Calculated properties

Task: estimate the PW91 result for a Sn2STe(11-20) slab [R-3m] (8.5 Å thick film).
Answer: computed smallest direct gap 0.742 eV

Task: estimate the optB86b-vdW result for the neutral v_Nb defect (next to 2 C and 2 O) in Nb2CO2Se [P21] (24-atom simulation cell, with respect to the elemental phases) (remark: doubtful: it includes the strain energy of another functional's geometry).
Answer: energy of formation 3.83 eV

Q: What does DFT (r2SCAN) give for a La2Sb(100) slab [I4/mmm] (4.7 Å thick film) (remark: doubtful: it includes the strain energy of another functional's geometry)?
A: The E_surf is 0.85 J m⁻².

Task: estimate the DFT (LDA) result for the neutral v_O defect (site 1 of 3) in NaLiTaNbO6 [C2] (30-atom simulation cell, with respect to the elemental phases) (remark: doubtful: it includes the strain energy of another functional's geometry).
Answer: energy of formation 6.43 eV

Task: estimate the SCAN result for a 3R-AgRhO2(11-20) slab (6.2 Å thick film).
Answer: E_vac − E_VBM 4.71 eV

Task: estimate the revPBE result for the neutral v_F defect (site 2 of 3) in indium(I) tetrafluoroborate [Pnma] (24-atom simulation cell, with respect to the elemental phases) (remark: doubtful: it includes the strain energy of another functional's geometry).
Answer: energy of formation 5.69 eV

Q: What does PET-OMat-S (machine-learned potential) give for a vanadium atom occupying a Mo lattice site in TaMoS4 [P-6m2] (1 in every 4 substituted) (remark: doubtful: it includes the strain energy of another functional's geometry)?
A: The substitutional energy is -0.08 eV.

Q: What does DFT-PBE give for PtCuAl3 [P3m1]?
A: The lowest zone-center optical phonon frequency (negative if imaginary) is 108.0 cm^-1.

Task: estimate the DFT-PBEsol result for the As_Te defect (site 1 of 4) in W3MoTe8 [P-6m2] (with 12.5% arsenic) (remark: doubtful: the cells may differ in a second way, such as a distortion that only some of them made, so their differences needn't come from the stated change).
Answer: net magnetic moment of the simulation cell (spin only) 0.000 μ_B and highest spin moment of any atom 0.000 μ_B

Q: What does PBE+D3 give for a GaAlN2(11-20) slab [P3m1] (4.7 Å thick film) (remark: doubtful: it includes the strain energy of another functional's geometry)?
A: The E_surf is 2.33 J m⁻².

Task: estimate the optB88-vdW result for SrCaZnN2 [Cmcm].
Answer: computed Eg 0.81 eV

Q: What does DFT-PBEsol give for the neutral Nb_Ti defect in TiTaNbC3 [Imm2] (30-atom supercell)?
A: The N(E) within ~0.4 eV of EF is 0.314 states/eV per atom.

Task: estimate the DFT (r2SCAN) result for a ZrTi4N5(001) slab [I4/m] (6.5 Å thick film).
Answer: N(E) within ~0.2 eV of EF 0.433 states/eV per atom

Q: What does SevenNet-l3i5 (machine-learned potential) give for Si3Ge9N16 [P1]?
A: The arithmetic mean of the Voigt and Reuss shear moduli is 91.52 GPa, the VRH Young's modulus is 232.9 GPa and the Hill-averaged Poisson ratio is 0.273.

Task: estimate the DFT (r2SCAN) result for a MgCdHg3S5(100) slab [Imm2] (6.2 Å thick film).
Answer: E_vac − E_VBM 5.63 eV

Q: What does DFT-PBEsol give for a sheet of BiSb3Se2Te4?
A: The E_vac − E_VBM is 5.07 eV.

Task: estimate the PBE+D3 result for the neutral v_Ge defect (site 2 of 3) in SnGe3Si2N8 [Pm] (28-atom supercell).
Answer: net magnetic moment of the simulation cell (spin only) 4 μ_B and highest spin moment of any atom 0.340 μ_B

Measurements on CuNbO3 (C2/m) find a volume of 13.54 Å³/atom (diffraction).
Task: estimate the MACE-MPA-0 (machine-learned potential) result for CuNbO3 [R-3c].
Answer: volume 11.6 A^3/atom

Q: What does PET-OMAD-S (machine-learned potential) give for Pt2Ga3 [P-3m1]?
A: The E_f is -0.60 eV/atom.

Task: estimate the DFT-PBE result for the (100) surface of CsTlP2S6 [Imm2] (7.1 Å film).
Answer: E_vac − E_VBM 5.45 eV

Task: estimate the PBE+D3 result for the Ge_Al defect (next to 5 Al and 1 As) in Al6As [R-3m] (with 8.33% germanium) (remark: doubtful: the average over energy may be far from the value at the Fermi level itself, and can even change the other way).
Answer: N(E) within ~0.4 eV of EF 0.252 states/eV per atom

Experimentally, GaTe0.5Se0.5 (alloy, monoclinic, C2/m) has a band gap of 1.8 eV (nanostructure, photoluminescence).
Task: estimate the PBE0@PBE result for an atomically thin sheet of Ga2TeSe [Cm] (1L nanosheet).
Answer: computed smallest direct gap 2.929 eV

Task: estimate the MS2 result for CsCl-type YCu.
Answer: volume 20.5 A^3/atom

Q: What does DFT-PBEsol give for the Ge_In defect in indium bismuthide [P4/nmm] (with 25% germanium)?
A: The N(E) within ~0.4 eV of EF is 0.380 states/eV per atom.